Computed values

formula, symmetry, functional, result, experiment
AlScCO, "R-3m, No. 166", r2SCAN, net moment 0.00 μB per atom, -
Cd7Te6I2, "P-4m2, No. 115", r2SCAN+rVV10, energy of formation -0.55 eV per atom, -
ReWV, "P4mm, No. 99", r2SCAN, energy of formation -0.24 eV per atom, -
SiO2, "P4nc, No. 104", r2SCAN+rVV10, volume 14.4 Å³ per atom, SiO2 (P3221): volume = 12.54 Å³/atom (diffraction)
CoSiP3, "P21, No. 4", r2SCAN, computed band gap 0.23 eV, -
HgAu2Sr, "Fm-3m, No. 225", r2SCAN, net moment 0.00 μB per atom, -
SnTa3H2, "R32, No. 155", r2SCAN, energy of formation -0.09 eV per atom, -
NbHfHS4, "P63/mmc, No. 194", r2SCAN+D4, hole mass in the lightest direction 0.31 mₑ; holes' distance to the next band at their edge 0.00 eV; mean hole mass within the layers 0.31 mₑ, -
Bi3YO6, "Ia-3, No. 206", HSE06, volume 16.4 Å³ per atom, -
In3TlI2Br2, "P21/m, No. 11", r2SCAN+rVV10, "hole mass in the heaviest direction 1.08 mₑ; holes' distance to the next band at their edge 0.25 eV; electrons' least distance to the next band, among the states near their edge 0.43 eV; holes' least distance to the next band, among the states near their edge 0.00 eV; mean mass of the heavier carrier 0.32 mₑ", -
SnPb2GeTe4, "R-3m, No. 166", r2SCAN+rVV10, volume 31.5 Å³ per atom, -
K2LiS3C3N3, "Pna21, No. 33", "r2SCAN, of the electrons alone, at long wavelengths", refractive index 1.637; birefringence 0.028, -
CaAs2O6, "P-31m, No. 162", r2SCAN, computed least direct gap 4.81 eV, -
Tc2WZr, "Fm-3m, No. 225", r2SCAN, share of sunlight that a flat surface absorbs 39 %; plasmonic quality −ε1/ε2 at 633 nm 0.00; reflectance at 633 nm 65 %; transmittance of daylight through a film 10 nm thick 9 %; contrast of the reflectance between polarisations at 633 nm 0 points; mean ε2 of the transitions between bands from 800 to 2500 nm 39.0, -
NaB3O5, Cm, r2SCAN+rVV10, computed least direct gap 5.20 eV, -
Ta2BSe2, "P-3m1, No. 164", "r2SCAN, from the Fermi surface", mean plasma frequency 3.86 eV, -